The (100) surface of Fr4OCl2 [I4/mmm] (5.8 Å film) was studied in GGA-PBEsol, where its electron affinity equals 1.31 eV.
A (0 1 0)-oriented surface of MgCd$_2$O$_3$ [Cc, monoclinic] (film thickness 15.6 Å) was studied in TASK, where its electron affinity equals 3.31 eV.
Within r²SCAN, a (1 0 0)-oriented surface of Ga$_3$P$_2$As [C2/m, monoclinic] (film thickness 11.8 Å) is found to have an electron affinity of 3.94 eV.
A (1 0 0)-oriented surface of B-type lutetia (film thickness 17.9 Å) was studied in HSE06, where its electron affinity equals 1.49 eV. In the lab, Lu2O3 (Ia-3) shows an electron affinity of 2 eV.
The (10-11) surface of CaO [P63/mmc] (8.3 Å film) was studied in HISS, where its electron affinity equals 2.44 eV. As measured, CaO (Fm-3m) has an electron affinity of 0.8 eV (approximate).
Within GGA-PBEsol, a (0 0 1)-oriented surface of BaTiO$_3$ (BTO) [C2/c, monoclinic] (film thickness 11.9 Å) is found to have an electron affinity of 1.66 eV. As measured, BaTiO3 (phase not stated) has an electron affinity of 3.82 eV (conduction band minimum relative to vacuum).
A (0 1 0)-oriented surface of Ag$_2$GeTe$_3$ [Cmc2$_1$, orthorhombic] (film thickness 11.4 Å) was studied in r2SCAN+D3(BJ)-ATM, where its electron affinity equals 4.65 eV.
A two-dimensional (2D) nanosheet of YClBr$_2$ [C2/m, monoclinic] (3 layers thick) was studied in optPBE-vdW, where its electron affinity equals 3.68 eV.
A (1 0 0)-oriented surface of CaAl$_2$Te$_4$ [P4/nbm, tetragonal] (film thickness 8.0 Å) was studied in GAM, where its electron affinity equals 3.73 eV.
The (110) surface of NiTaO4 [I41md] (9.3 Å film) was studied in SOGGA, where its electron affinity equals 6.90 eV.
Within rev-vdW-DF2, a two-dimensional (2D) nanosheet of HgBr$_2$ (mercury(II) bromide) [P$\bar{3}$m1, trigonal] (4 layers thick) is found to have an electron affinity of 5.54 eV.
The (010) surface of CuCd2GaS4 [Cm] (3.9 Å film) was studied in LDA, where its electron affinity equals 3.96 eV.
A (1 0 0)-oriented surface of Rh2O3(II)-type gallium(III) oxide (film thickness 14.7 Å) was studied in HSE06, where its electron affinity equals 3.45 eV. Measurements on Ga2O3 (C2/m) find an electron affinity of 4 eV (single crystal, (100) face, photoemission spectroscopy).
Within HSE06, a (0 0 1)-oriented surface of LuBiO$_4$ [P2/c, monoclinic] (film thickness 8.1 Å) is found to have an electron affinity of 6.01 eV.
Within HSE06, a (1 1 0)-oriented surface of vacancy-ordered double perovskite rubidium hexabromopalladate (film thickness 7.3 Å) is found to have an electron affinity of 5.21 eV.
A (1 0 0)-oriented surface of K$_3$VO$_4$ (tripotassium vanadate) [I$\bar{4}$2m, tetragonal] (film thickness 11.1 Å) was studied in HISS, where its electron affinity equals 1.11 eV.